fluorite-type strontium dichloride (Fm-3m, cubic), based on the r²SCAN-rVV10 crystal structure by AFQMC (remark: in a supercell of 6 atoms, carried to the infinite crystal by the RPA) → atomic volume 27.9 Å³/atom [lab value: volume 28.23 Å³/atom (diffraction)]
D022 vanadium trialuminide by vdW-DF-cx → atomic volume 14.5 Å³/atom
As1 Ce1 Rh1 (Pnma, orthorhombic) by r2SCAN, at 300 K with vibrations → atomic volume 20.6 Å³/atom [lab value: volume 19.92 Å³/atom (diffraction)]
B33 HfPt (Cmcm) by revTPSS → atomic volume 18.3 Å³/atom [lab value: HfPt (Pm-3m): volume 16.85 Å³/atom (diffraction)]
C15 LuRh<sub>2</sub> (Fd-3m, cubic) by PBEsol → atomic volume 16.7 Å³/atom [lab value: volume 17.04 Å³/atom (diffraction)]
Hg3AsS4Cl (P63mc) by PBE0 → atomic volume 26.3 Å³/atom
B20 cobalt monosilicide (P2<sub>1</sub>3, cubic) by MS2 → atomic volume 10.5 Å³/atom
Cd1 Na2 S4 Sn1 (C2, monoclinic) by HSE06+D3 → atomic volume 25.1 Å³/atom